We ran mBEEF on Ca₂PdPtN₂ [No. 47] and found that its E_form is -0.73 eV per atom. When K₂GeF₂Cl₄ [No. 139] is calculated with HSE06 hybrid DFT (remark: doubtful: it includes the strain energy of another functional's geometry), the E_form is -1.91 eV per atom. When Li3NbV2Co3Al3 [Imm2] is calculated with HSE06 hybrid DFT, the E_form is -0.16 eV per atom. When NaPd₂ [No. 227] is calculated with optB88-vdW, the E_form is -0.16 eV per atom. When CaScRh₂ [No. 123] is calculated with r2SCAN meta-GGA, the E_form is -0.73 eV per atom. We ran DFT-LDA on LiNbO3-type ZnGeO₃ and found that its E_form is -1.86 eV per atom. When Sr₂PbO₄ [No. 139] is calculated with HSE06 hybrid DFT, the E_form is -2.01 eV per atom. In experiments on Sr2PbO4 (Pbam), the formation enthalpy is -1565 kJ/mol (powder, 298.15 K, isoperibol solution calorimetry in 6M HCl). We ran AM05 on In3PSb2 [Pmm2] (remark: doubtful: it includes the strain energy of another functional's geometry) and found that its E_form is -0.10 eV per atom.